Calculated properties

Task: estimate the PW91 result for ZrIrSi3 [I4mm].
Answer: density of electronic states g(E) within roughly 0.2 eV on either side of the Fermi level 0.394 states/eV per atom

Measurements on Ta (Im-3m) find a plasma energy of 6.2 eV.
Q: What does PBE give for alpha-tantalum metal?
A: The density of electronic states g(E) within roughly 0.2 eV on either side of the Fermi level is 1.354 states/eV per atom, the Fermi-surface average of vF is 5.860 10⁵ m/s, the intraband plasma frequency ωp (isotropic average) is 8.694 eV and the orientationally averaged ρλ figure of merit is 4.289 10⁻¹⁶ Ω m².

Q: What does r²SCAN give for TaGeSi [P4/nmm] (on the lattice of WGeSi)?
A: The density of electronic states g(E) within roughly 0.2 eV on either side of the Fermi level is 0.243 states/eV per atom, the intraband plasma frequency ωp (isotropic average) is 5.981 eV, the bare in-plane plasma frequency ωp,ab is 6.362 eV, the free-carrier plasma energy in the c direction is 5.134 eV, the orientationally averaged ρλ figure of merit is 12.73 10⁻¹⁶ Ω m² and the basal-plane ρλ is 11.56 10⁻¹⁶ Ω m².

Task: estimate the PBEsol result for Ag2CuRu [P3m1] (on the lattice of Ag2CuAl).
Answer: density of electronic states g(E) within roughly 0.2 eV on either side of the Fermi level 0.851 states/eV per atom, Fermi-surface average of vF 3.704 10⁵ m/s, spin polarisation near the Fermi level 0.43 %, intraband plasma frequency ωp (isotropic average) 5.519 eV, bare in-plane plasma frequency ωp,ab 5.844 eV and free-carrier plasma energy in the c direction 4.805 eV

Task: estimate the PBEsol result for AgAl [P-3m1] (remark: doubtful).
Answer: density of electronic states g(E) within roughly 0.2 eV on either side of the Fermi level 0.253 states/eV per atom

Q: What does PBEsol give for rock-salt indium(II) telluride (-3% biaxial strain in the (111) plane, other dimensions held)?
A: The density of electronic states g(E) within roughly 0.2 eV on either side of the Fermi level is 0.414 states/eV per atom, the Fermi-surface average of vF is 11.04 10⁵ m/s, the intraband plasma frequency ωp (isotropic average) is 7.251 eV, the bare in-plane plasma frequency ωp,ab is 7.185 eV, the free-carrier plasma energy in the c direction is 7.381 eV and the orientationally averaged ρλ figure of merit is 11.16 10⁻¹⁶ Ω m².

Task: estimate the PBE result for CaIrSi3 [I4mm] (on the lattice of LaIrSi3).
Answer: density of electronic states g(E) within roughly 0.2 eV on either side of the Fermi level 0.380 states/eV per atom

Task: estimate the PBE result for AgCuIn2 [P-3m1].
Answer: density of electronic states g(E) within roughly 0.2 eV on either side of the Fermi level 0.425 states/eV per atom and Fermi-surface average of vF 10.44 10⁵ m/s

Q: What does LDA give for CaC2-type lanthanum carbide (-1.2% biaxial strain in the (001) plane)?
A: The density of electronic states g(E) within roughly 0.2 eV on either side of the Fermi level is 0.324 states/eV per atom, the Fermi-surface average of vF is 7.597 10⁵ m/s, the ΔE vs. the undeformed cell is 4.674 meV atom⁻¹ and the half-trace of the in-plane stress tensor (compression negative) is -3.233 GPa.

Task: estimate the optB88-vdW result for BaSn [Cmcm].
Answer: density of electronic states g(E) within roughly 0.2 eV on either side of the Fermi level 0.440 states/eV per atom and Fermi-surface average of vF 3.379 10⁵ m/s

In the lab, unstrained Ti (P63/mmc) shows a plasma energy of 2.52 eV (Drude fit by eye to infrared optical constants).
Task: estimate the WC result for hexagonal close-packed titanium (-3.6% biaxial strain in the (0001) plane).
Answer: density of electronic states g(E) within roughly 0.2 eV on either side of the Fermi level 1.071 states/eV per atom, intraband plasma frequency ωp (isotropic average) 3.693 eV, bare in-plane plasma frequency ωp,ab 3.496 eV, free-carrier plasma energy in the c direction 4.060 eV, orientationally averaged ρλ figure of merit 12.16 10⁻¹⁶ Ω m² and basal-plane ρλ 14.19 10⁻¹⁶ Ω m²

Q: What does vdW-DF-C09 give for Sc2BC2 [I4/mmm]?
A: The density of electronic states g(E) within roughly 0.2 eV on either side of the Fermi level is 0.362 states/eV per atom.

Q: What does LDA give for ZrVC2 [P4/mmm]?
A: The density of electronic states g(E) within roughly 0.2 eV on either side of the Fermi level is 0.472 states/eV per atom and the Fermi-surface average of vF is 4.003 10⁵ m/s.

Task: estimate the WC result for TiRu2Ga [P4/mmm] (on the lattice of TiRu2Al).
Answer: density of electronic states g(E) within roughly 0.2 eV on either side of the Fermi level 0.598 states/eV per atom and Fermi-surface average of vF 3.958 10⁵ m/s

Task: estimate the PBE result for TiPdSi [P4/nmm].
Answer: density of electronic states g(E) within roughly 0.2 eV on either side of the Fermi level 0.726 states/eV per atom

Q: What does rVV10 give for B11 ZrAg [P4/nmm]?
A: The density of electronic states g(E) within roughly 0.2 eV on either side of the Fermi level is 0.585 states/eV per atom and the Fermi-surface average of vF is 4.796 10⁵ m/s.

When ZrB2 (P6/mmm) is measured, the shear modulus is 220 GPa (ceramic, >95% dense), the Young's modulus is 503 GPa (297 K), the C11 is 568 GPa (hexagonal), the C12 is 56.9 GPa (single crystal, 300 K) and the C13 is 120.5 GPa (single crystal, 300 K).
Q: What does PBEsol give for AlB2-type zirconium boride?
A: The density of electronic states g(E) within roughly 0.2 eV on either side of the Fermi level is 0.103 states/eV per atom, the G_Hill is 242.7 GPa, the Young's modulus (Voigt–Reuss–Hill average) is 550.5 GPa, the C11 is 585.8 GPa, the C12 is 58.06 GPa and the C13 is 129.5 GPa.

Task: estimate the PBEsol result for B32 LiZn (+3.6% shear strain between [001] and [110]).
Answer: density of electronic states g(E) within roughly 0.2 eV on either side of the Fermi level 0.305 states/eV per atom, Fermi-surface average of vF 10.10 10⁵ m/s, intraband plasma frequency ωp (isotropic average) 7.965 eV, orientationally averaged ρλ figure of merit 8.291 10⁻¹⁶ Ω m², ΔE vs. the undeformed cell 2.753 meV atom⁻¹ and shear component of the stress tensor 1.859 GPa

Task: estimate the r²SCAN result for Ba2N [R-3m].
Answer: density of electronic states g(E) within roughly 0.2 eV on either side of the Fermi level 0.565 states/eV per atom, Fermi-surface average of vF 2.989 10⁵ m/s, intraband plasma frequency ωp (isotropic average) 2.210 eV, bare in-plane plasma frequency ωp,ab 2.627 eV, free-carrier plasma energy in the c direction 0.921 eV and orientationally averaged ρλ figure of merit 32.70 10⁻¹⁶ Ω m²

Task: estimate the PBEsol result for CuAl3 [I4/mmm].
Answer: density of electronic states g(E) within roughly 0.2 eV on either side of the Fermi level 0.343 states/eV per atom, Fermi-surface average of vF 12.68 10⁵ m/s, intraband plasma frequency ωp (isotropic average) 10.43 eV, bare in-plane plasma frequency ωp,ab 10.61 eV, free-carrier plasma energy in the c direction 10.07 eV and orientationally averaged ρλ figure of merit 6.178 10⁻¹⁶ Ω m²

Q: What does optB88-vdW give for ZrIr3 [Pm-3m] (on the lattice of TaIr3)?
A: The density of electronic states g(E) within roughly 0.2 eV on either side of the Fermi level is 0.671 states/eV per atom and the Fermi-surface average of vF is 5.337 10⁵ m/s.

Task: estimate the PBEsol result for PtRu3 [Pmmm] (on the lattice of PtCu3).
Answer: density of electronic states g(E) within roughly 0.2 eV on either side of the Fermi level 0.880 states/eV per atom, Fermi-surface average of vF 5.430 10⁵ m/s, intraband plasma frequency ωp (isotropic average) 9.015 eV and orientationally averaged ρλ figure of merit 4.335 10⁻¹⁶ Ω m²

Task: estimate the r²SCAN result for L12 LaTl3 [Pm-3m].
Answer: density of electronic states g(E) within roughly 0.2 eV on either side of the Fermi level 0.534 states/eV per atom

Task: estimate the r²SCAN result for hexagonal close-packed metallic lead.
Answer: density of electronic states g(E) within roughly 0.2 eV on either side of the Fermi level 0.542 states/eV per atom and Fermi-surface average of vF 10.64 10⁵ m/s